Calculated properties

We ran DFT (PBEsol) on Sc2InN3 (space group Immm) and found that its V/N is 11.7 Å^3/atom.

We ran SOGGA on BaPd2Ag4 (space group I4/mmm, no. 139) and found that its V/N is 18.9 Å^3/atom.

When Na2CdSTe (space group Cm, no. 8) is calculated with DFT (PBEsol), the V/N is 25.7 Å^3/atom.

We ran r2SCAN meta-GGA on CaAuLiGe2 (space group I-4m2, no. 119) and found that its V/N is 19.3 Å^3/atom.

We ran MACE-MPA-0 (machine-learned potential) on lead metaniobate (space group C2/m, no. 12) ((001) biaxial strain, ε = +3%) and found that its V/N is 16.0 Å^3/atom. Experiment gives unstrained PbNb2O6 (R3m) a volume of 13.62 Å³/atom (diffraction).

When Nb3AlC (space group Pm-3m) is calculated with r2SCAN meta-GGA, the V/N is 15.8 Å^3/atom.

When Ti6CuTe2 (space group P-62m, no. 189) is calculated with PET-OMAD-S (machine-learned potential), the V/N is 17.1 Å^3/atom.

We ran DFT (PBEsol) on SnSiS4 (space group I-4) and found that its V/N is 24.6 Å^3/atom.

We ran PET-OMAD-S (machine-learned potential) on BeZnS2 (space group I-42d, no. 122) and found that its V/N is 16.5 Å^3/atom.

When Al2Se2Te (space group I41md, no. 109) (at 4 gigapascals) is calculated with OFR2, the V/N is 24.9 Å^3/atom.

We ran rVV10 on BiSb3Te4I4 (space group P3m1, no. 156) and found that its V/N is 37.7 Å^3/atom.

We ran HSE06 hybrid DFT on SrAg2Te2 (space group I4/mmm) and found that its V/N is 28.0 Å^3/atom.